compound; space group; case; method; remark; result; expt.
Nb3FeRh2; P4/mmm; -; r2SCAN; doubtful; ΔHf -0.26 eV per atom; -
Nb3C2P; P63/mmc; -; PBEsol; -; "C33 429.9 GPa; C44 214.8 GPa; ν (Hill average) 0.251; polycrystalline P-wave velocity 8.034 km s⁻¹; speed of sound (shear waves, polycrystal) 4.631 km s⁻¹; ΘD (elastic) 660.1 K"; -
Nb3V2Cr; Cmmm; -; r2SCAN; -; mean atomic volume 15.4 Å³/atom; -
triclinic C1 F5 N1 S2; P-1; 2 GPa; rVV10; without LO-TO splitting; highest optical phonon frequency at Γ 1881 cm^-1; -
tetragonal ordered Ge0.5Si0.5C; P-4m2; 2 GPa; r2SCAN; -; "lowest zone-centre optic mode frequency (negative when imaginary) 297.7 cm^-1; average lattice thermal conductivity at room temperature 243.4 W m-1 K-1; basal-plane (⊥ c) lattice thermal conductivity at room temperature 263.7 W m-1 K-1; lattice thermal conductivity parallel to c (300 K) 202.9 W m-1 K-1; isotopically pure lattice thermal conductivity κ_pure at room temperature, averaged over x, y and z 378.2 W m-1 K-1"; -
trigonal Ag1 Cl6 Cs1 Sn1; P312; -; r2SCAN; without LO-TO splitting; highest optical phonon frequency at Γ 296 cm^-1; -
Hf2TiSeS5; Cm; -; rVV10; -; mean atomic volume 22.3 Å³/atom; -
trigonal As1 H1 In1 Rb1; P3m1; -; evGW@r²SCAN; -; calculated energy band gap 1.78 eV; -
monoclinic Re1 S4 Zr1; Cm; -; r2SCAN; -; density of electronic states g(E) within roughly 0.2 eV on either side of the Fermi level 0.248 states/eV per atom; -
Rb2GeF2Cl4; I4/mmm; -; r2SCAN; -; "lowest zone-centre optic mode frequency (negative when imaginary) -37.08 cm^-1; average high-frequency dielectric constant 2.435; static refractive index n(0) averaged over directions 1.560; ne − no -0.087"; -
Sc3Co; P63/mmc; -; r2SCAN; -; lowest zone-centre optic mode frequency (negative when imaginary) -108.5 cm^-1; -
cubic Mg1 O1 Sc3; Pm-3m; -; LDA; -; ΔHf -1.45 eV per atom; -
tetragonal ordered SrGe0.5Si0.5N2; I-4; -; r²SCAN+D3(BJ); -; static dielectric constant 13.7; -
rhombohedral Ca1 F6 Mn1; R-3m; constrained to the SrMnF6 lattice; PBEsol+DMFT; -; "max. long-lived d moment (PM state) 2.949 μB; maximum instantaneous local moment of a d shell 3.101 μB"; -
monoclinic Cd1 Mg1 S1 Se2 Zn1; Cc; -; HSE06; -; "avg. distance from Zn to its 4 NNs 2.448 Å; avg. distance from Mg to its 4 NNs 2.539 Å"; -
tetragonal Al2 In1; I4/mmm; -; HSEsol; -; density of electronic states g(E) within roughly 0.2 eV on either side of the Fermi level 0.398 states/eV per atom; -
hexagonal Ni1 Y1 Zn4; P-6m2; -; LDA; -; calculated energy band gap 0.00 eV; -
tetragonal Ag2 Li1 S4 Sb1; I-4; under uniaxial strain of +0.5% in the [110] direction; r2SCAN; -; lowest zone-centre optic mode frequency (negative when imaginary) 27.62 cm^-1; -
orthorhombic Ni4 Pb1 Sc1; Cmmm; constrained to the ScNi4Ga lattice; HSE03; -; lowest zone-centre optic mode frequency (negative when imaginary) -80.00 cm^-1; -
ZrTi7N4; Imm2; -; PBEsol; -; mean atomic volume 12.5 Å³/atom; -
trigonal Cd3 Se2 Te1; P3m1; -; PBEsol; -; ΔHf -0.49 eV per atom; -
monoclinic Bi2 O7 Si2; C2/m; 6 GPa; SevenNet-l3i5 (machine-learned potential); -; mean atomic volume 13.6 Å³/atom; -
MgTi2W; P4/mmm; -; SevenNet-0 (machine-learned potential); doubtful: it relaxed to a cell whose proportions differ from the given one's by over 8%; mean atomic volume 17.6 Å³/atom; -
rhombohedral B1 Ti2; R-3m; -; HSE06; -; "density of electronic states g(E) within roughly 0.2 eV on either side of the Fermi level 0.580 states/eV per atom; mean carrier speed at the Fermi energy 3.538 10⁵ m/s"; -
monoclinic Cl3 Mg3 P1; Pm; -; PBEsol; -; "lowest zone-centre optic mode frequency (negative when imaginary) 57.86 cm^-1; average high-frequency dielectric constant 3.433; static refractive index n(0) averaged over directions 1.853"; -
L21 TiCu2Al; -; under uniaxial strain of +3% in the [110] direction; HISS; -; "density of electronic states g(E) within roughly 0.2 eV on either side of the Fermi level 0.332 states/eV per atom; mean carrier speed at the Fermi energy 6.426 10⁵ m/s; strain energy per atom 4.813 meV/atom; σ_uniaxial (tensile > 0) 4.690 GPa"; -
CaAg2S2; I41/amd; -; PBEsol; -; ΔHf -0.86 eV per atom; -
hexagonal B1 C1 Sc1; P6_3/mmc; -; HSE06; -; density of electronic states g(E) within roughly 0.2 eV on either side of the Fermi level 0.090 states/eV per atom; -
rhombohedral F; R-3m; 1.5 GPa; r²SCAN+D3(BJ); without LO-TO splitting; highest optical phonon frequency at Γ 1034 cm^-1; -
cubic As1 Pd1 Ru1; F-43m; -; HSE06; without LO-TO splitting; highest optical phonon frequency at Γ 246 cm^-1; -
body-centered cubic V; -; relaxed from bcc; PET-OMAD-S (machine-learned potential); -; mean atomic volume 12.9 Å³/atom; volume = 13.85 Å³/atom (diffraction)
trigonal ordered PtS0.5SeTe0.5; P3m1; -; BEEF-vdW; -; ΔHf -0.31 eV per atom; -